## WMnNdKO6 (No. 4)
r2SCAN+U results
remark: 4f moments left out
magnetic moment per atom: 0.00 Bohr magnetons per atom

## CaZn2 (Imma)
the RPA on the bulk modulus (on r2SCAN's orbitals) results
B_0 (RPA): 47 GPa

## BeCd3Se4 (No. 215), (100) surface
r2SCAN+rVV10 results
γ_surf: 0.65 J m-2

## V5Ge3B (P63/mcm)
r2SCAN results
max. atomic moment: 0.69 Bohr magnetons
magnetization: 0.00 T
magnitude of the spin polarisation P at the Fermi energy: 0.00 %
E(lowest non-FM order) − E(FM): -4 meV per magnetic atom

## SnF2 (No. 92)
HSE06 results
minimum vertical separation between the two lowest conduction bands near the CBM (HSE06, up to 5 eV): 0.00 eV

## Ni6DySi4 (No. 187)
r2SCAN, for the best-conducting or the mean polarisation results
remark: above a zero of ε1 at 1.46 eV that is too damped to count
energy of the first plasmon for the polarisation of highest conductivity or averaged over polarisations: 18.55 eV

## chalcopyrite AlLiTe2
AMSET without the carriers' screening of phonons (r2SCAN's bands fitted to HSE06's, with spin-orbit coupling) results
AMSET-calculated electron mobility μ_e at 600 K: 31 cm² V⁻¹ s⁻¹
AMSET-calculated power factor (PF) at 600 K, maximised over electron concentration: 16.1 μW/(cm K²)
AMSET-predicted Seebeck coefficient α at 600 K for 10¹⁹ cm⁻³ electron doping: -380 μV/K
maximum n-type thermoelectric figure of merit at 600 K for an assumed κ_L: 0.58
second-best-axis μ_n at 600 K computed with AMSET: 30 cm² V⁻¹ s⁻¹
intrinsic electron–polar-phonon scattering rate at 600 K: 105.1 per ps

## MoNa3O3F3 (No. 146)
r2SCAN with independent particles and HSE06's gap results
Abbe number V_d: 31.0
polarization anisotropy of the absorption onset: 0.17 eV
IPA optical dielectric constant: 2.84
maximum theoretical power conversion efficiency (PCE) of a solar absorber layer 500 nm thick: 0.0 %
α at λ = 589 nm: 0.00 per μm

## dolomite-type SrSnB2O6
r2SCAN results
κ_lat along the highest-conductivity axis (T = 300 K, r²SCAN): 8.72 W/(m·K)

## BaMg2Se3 (Cmcm)
r2SCAN+rVV10 results
magnetic moment per atom: 0.00 Bohr magnetons per atom

## HfNiSi (Pnma), (101) surface, no spin
r2SCAN results
γ_surf: 2.32 J m-2

## Ta2Ti2C3 (No. 166), spin-orbit: if heavy
the Boltzmann equation for a metal (on r2SCAN's electron-phonon coupling, with PBEsol's spin-orbit correction) results
resistivity due to electron-phonon scattering at room temperature: 18.74 μΩ cm
phonon-limited resistivity at room temperature along the most conductive direction (r2SCAN, with any spin-orbit correction): 18.05 μΩ cm
r2SCAN electrical resistivity anisotropy ratio (max/min, including any SOC correction): 1.12
electronic mean free path ℓ at room temperature from r²SCAN, with any spin–orbit coupling correction included: 12.7 nm
Drude momentum relaxation time of electrons at room temperature in r2SCAN, with any spin-orbit coupling correction included: 20.7 fs
electrical resistivity of a square nanowire 8 nm wide at room temperature (r2SCAN, with any SOC correction): 44.0 μΩ cm

## TiTc2Sb (Fm-3m)
r2SCAN results
calculated band gap: 0.00 eV

## Al2S3 (No. 164)
HSE06+D3 results
formation enthalpy: -1.19 eV per atom
observed: Al2S3 (P61): formation enthalpy = -172.9 kcal/mol (298 K, combustion microbomb calorimetry)

## Hf6CN2 (P-31m)
r2SCAN results
width of the energy window where the principal components of Re ε differ in sign: 0.00 eV
CIELAB chroma C*_ab: 7
L*: 71
a*: -3
b* component in CIE L*a*b* color space: 6
minimum plasma energy over polarizations: 3.33 eV

## InSc3Se6 (No. 146)
r2SCAN results
density: 4.87 g cm⁻³
energy above the lowest-energy combination of other phases: 59 meV atom⁻¹
cohesive energy: 4.56 eV per atom

## Mo2Tl3LiO8 (No. 186)
r2SCAN results
shear modulus: 9 GPa
elastic modulus (E): 26 GPa

## C15 TiCo2 (Fd-3m)
r2SCAN results
average volume per atom: 12.5 Å^3/atom
observed: volume = 12.55 Å³/atom (diffraction)

## TiCoGa5 (P4/mmm), (102) surface, no spin
r2SCAN results
work function: 4.40 eV

## AlHf3C (No. 63)
Eliashberg theory (on r2SCAN's linear response, with PBEsol's spin-orbit correction) results
product λ⟨ω²⟩ of EPC constant and mean square phonon frequency in r2SCAN, with any SOC correction: 309 meV²
Allen–Dynes logarithmic average frequency: 18.1 meV

## TaTiLuO6 (No. 14), (11-1) surface
r2SCAN results
γ_surf: 1.34 J m-2

## NaSCN (Pnma)
r2SCAN results
magnetic moment per atom: 0.00 Bohr magnetons per atom

## Sc2S3 (No. 70)
r2SCAN with independent particles and HSE06's gap, where absorption reaches 1 per μm results
remark: 0.81 eV above the gap
absorption onset (α = 1 μm⁻¹): 2.80 eV

## Sn2BeMgP4 (No. 82), (110) surface
r2SCAN+rVV10 results
γ_surf: 0.99 J m-2